ordered Hf0.75Zr0.25N [Pmmm]; GGA-PBEsol; cell volume per atom: 11.5 Å^3/atom
NbAuAl [I4mm]; OFR2; cell volume per atom: 16.3 Å^3/atom
CdGa2Se2 [R-3m]; r²SCAN; cell volume per atom: 27.5 Å^3/atom
W3Ta2HfC6 [P4/mmm]; HSE; cell volume per atom: 10.8 Å^3/atom
SnSe2 [R-3m], under 4.5 GPa; vdW-DF3-opt1; cell volume per atom: 23.5 Å^3/atom [expt.: SnSe2 (P-3m1) at ambient pressure: volume 25.64 Å³/atom (diffraction)]
CsRbTe2 [Pmc21]; r²SCAN; cell volume per atom: 43.4 Å^3/atom
CuAlTe2 [I-42d]; HSE; cell volume per atom: 27.7 Å^3/atom
ICl3 [P-1], at 2 GPa; PBEsol+D3; cell volume per atom: 24.4 Å^3/atom [expt.: ICl3 (P-1) at ambient pressure: volume 30.47 Å³/atom (diffraction)]
GaAlBaSiSe6 [P1]; GGA-PBEsol; cell volume per atom: 25.8 Å^3/atom
RbNaMgO2 [C2/c]; HSE; cell volume per atom: 16.0 Å^3/atom
ScNiAl2 [Cmcm]; N12; cell volume per atom: 15.6 Å^3/atom
Ta3HfP2 [I4mm]; r²SCAN; cell volume per atom: 16.4 Å^3/atom
NbTiCAs [P63mc]; GGA-PBEsol; cell volume per atom: 13.4 Å^3/atom
Sr2NaKBr6 [R3]; HSE; cell volume per atom: 37.1 Å^3/atom
Rh2BaGeAs [I4mm], ε_biax = +1.5% in the (001) plane; HSE; cell volume per atom: 21.6 Å^3/atom
MgNb2O5 [Cmcm]; r²SCAN+rVV10; cell volume per atom: 14.0 Å^3/atom
RhLaGe3 [Fmm2]; HSE; cell volume per atom: 19.6 Å^3/atom
LuFCl2 [C2/c]; r²SCAN-L; cell volume per atom: 19.4 Å^3/atom
BaSiF6 [R-3m], +3% uniaxial strain along [0001]; HISS; cell volume per atom: 13.4 Å^3/atom [expt.: unstrained BaSiF6 (R-3m): volume 13.08 Å³/atom (diffraction)]
Sc2CS [P63/mmc]; GGA-PBEsol; cell volume per atom: 14.9 Å^3/atom
ordered YSb0.2As0.8 [Immm]; r²SCAN; cell volume per atom: 25.7 Å^3/atom
In2CO [P-4m2]; GGA-PBEsol; cell volume per atom: 16.1 Å^3/atom
Y6In2GaP3 [C2/m]; r²SCAN; cell volume per atom: 25.7 Å^3/atom
GaInCd3MgCa6 [I4mm]; SevenNet-l3i5 (machine-learned potential); cell volume per atom: 28.5 Å^3/atom